First-principles data

[HSE06, with r²SCAN's spin-orbit correction] In2MgTe4 (I-4, No. 82), light: 520, lifetime: 1, gap: HSE06, bands: semilocal: theoretical cell absorber Eg = 1.75 eV
[HSE06, with r²SCAN's spin-orbit correction] GeMgP2 (I-42d, No. 122), light: 450, lifetime: 1, gap: HSE06, bands: semilocal: theoretical cell absorber Eg = 2.10 eV [experiment: GeMgP2 (sphalerite, F-43m): band gap 2.0 eV]
[HSE06, with r²SCAN's spin-orbit correction] Bi2Cs3LaSe6 (C2/m, No. 12), light: 520, lifetime: 1, gap: HSE06, bands: semilocal: theoretical cell absorber Eg = 2.02 eV
[HSE06, with r²SCAN's spin-orbit correction] AlCdSbTe (R3m, No. 160), light: sun, lifetime: 1, gap: HSE06, bands: semilocal: theoretical cell absorber Eg = 1.55 eV
[HSE06, with r²SCAN's spin-orbit correction] Ir2Si3Te3 (R-3, No. 148), light: 450, lifetime: 1, gap: HSE06, bands: semilocal: theoretical cell absorber Eg = 1.48 eV
[HSE06, with r²SCAN's spin-orbit correction] LiInSe2 (Pna21), light: 450, lifetime: 1, gap: HSE06, bands: semilocal: theoretical cell absorber Eg = 2.54 eV [experiment: band gap 2.86 eV (orthorhombic, direct)]
[HSE06, with r²SCAN's spin-orbit correction] HfO4Pb2 (Pbam, No. 55), light: 405, lifetime: 1, gap: HSE06, bands: semilocal: theoretical cell absorber Eg = 2.90 eV
[HSE06, with r²SCAN's spin-orbit correction] Al6Cu5LiTe12 (P222_1, No. 17): theoretical cell absorber Eg = 2.18 eV
[HSE06, with r²SCAN's spin-orbit correction] Sr4Bi2Te (I-42d), light: sun, lifetime: 1, gap: HSE06, bands: semilocal: theoretical cell absorber Eg = 1.10 eV
[HSE06, with r²SCAN's spin-orbit correction] BiSbSr4Te (I2_12_12_1, No. 24), light: sun, lifetime: 1, gap: HSE06, bands: semilocal: theoretical cell absorber Eg = 1.49 eV
[HSE06, with r²SCAN's spin-orbit correction] MgInAsTe (Pmn21), light: sun, lifetime: 1, gap: HSE06, bands: semilocal: theoretical cell absorber Eg = 1.45 eV
[HSE06, with r²SCAN's spin-orbit correction] In2GaTe4Br (C2), light: sun, lifetime: 1, gap: HSE06, bands: semilocal: theoretical cell absorber Eg = 1.58 eV
[HSE06, with r²SCAN's spin-orbit correction] CrO4Pb (P2_1/c, No. 14), light: 405, lifetime: 1, gap: HSE06, bands: semilocal: theoretical cell absorber Eg = 2.90 eV [experiment: band gap 2.3 eV (monazite, monoclinic P21/n, optical absorption)]
[HSE06, with r²SCAN's spin-orbit correction] As4Cl3ITe4 (R3m, No. 160), light: 520, lifetime: 1, gap: HSE06, bands: semilocal: theoretical cell absorber Eg = 1.40 eV
[HSE06, with r²SCAN's spin-orbit correction] CuGa2PS2 (I-4m2, No. 119), light: 638, lifetime: 1, gap: HSE06, bands: semilocal: theoretical cell absorber Eg = 1.61 eV
[HSE06, with r²SCAN's spin-orbit correction] CuRbS (Cmcm, No. 63), light: 450, lifetime: 1, gap: HSE06, bands: semilocal: theoretical cell absorber Eg = 2.68 eV